compound, space group, system, method, calculated band gap [eV], lab value
CoCu4Al5, C2/m, "(010) surface, 8.0 Å film", OFR2, 0.00, -
MnGaB, Cmmm, "(100) surface, 8.4 Å film", HISS, 0.00, -
triclinic BiO10SbSr2V2, "P1, No. 1", -, AM05, 2.58, -
monoclinic AsCa2CdPZn, "Pm, No. 6", -, PBEsol, 0.70, -
Pd4Sn, Fdd2, "(100) surface, 4.8 Å film", PBEsol+DMFT, 0.00, -
16H polytype of CdI2, "P6_3mc, No. 186", "2D slab, 1 layer", r²SCAN+rVV10, 2.92, bulk CdI2 (phase not stated): band gap 3.5 eV
orthorhombic Cu6HfNi4Zr, "Immm, No. 71", -, mBEEF, 0.00, -
tetragonal ordered In0.2Al0.8N, "I-4, No. 82", "(100) face, 7.1 Å film", PBEsol+D3, 0.51, "In0.2Al0.8N (alloy, P63mc): band gap 4.24 eV (film, along c, 300 K, spectroscopic ellipsometry)"